Simulation summary

formula, symmetry, case, functional, remark, volume [Å³/atom], experiment
SrEuAg₄Sn₄, P4mm, -, SevenNet-l3i5 (machine-learned potential), -, 26, -
NbPt₂Se₄Te₂, Cm, -, rev-vdW-DF2, -, 23, -
Sr₄Zr₃O₁₀, I4/mmm, -, PBEsol, -, 15, -
Ni₃PtCu, R3m, pressure: 2.5 GPa, r²SCAN, -, 12, -
MnNi₂In₃, P4/mmm, pressure: 6 GPa, r²SCAN, -, 15, -
CoPtNi2Si4, Fmm2, I4mm order with 100% unlike pairs, SG4, -, 12, -
C₁₄H₁₂N₂S₄, P1̄, -, r2SCAN+D3(BJ), -, 11, -
RuPd₅, C2/m, "ε_[100] = +0.8%, uniaxial", MACE-MPA-0 (machine-learned potential), -, 15, -
U₂Pt₂In, P4/mbm, -, r²SCAN, not the ground state; doubtful, 23, -
UMo4Al8, I4/mmm, -, r²SCAN, doubtful: the cell isn't fully relaxed, 17, -
InGa₂N₂Sb, P3m1, -, r2SCAN+rVV10, -, 18, -
Pt₂Ni₃B₂, C2/m, pressure: 4.5 GPa, OFR2, -, 10, -
MoNi₇, Fm3̄m, ε_biax = -4.5% in the (001) plane, EAM (force field), -, 11, -
Cs₃Cl₂Br, P3̄m1, -, PET-OMAD-S+D3(BJ) (machine-learned potential), -, 40, -
In₂PbFeCl₆, R3̄, -, MACE-MPA-0 (machine-learned potential), -, 29, -
cinnabar (HgS), P3221, -, rev-vdW-DF2, -, 24, volume = 23.55 Å³/atom (diffraction)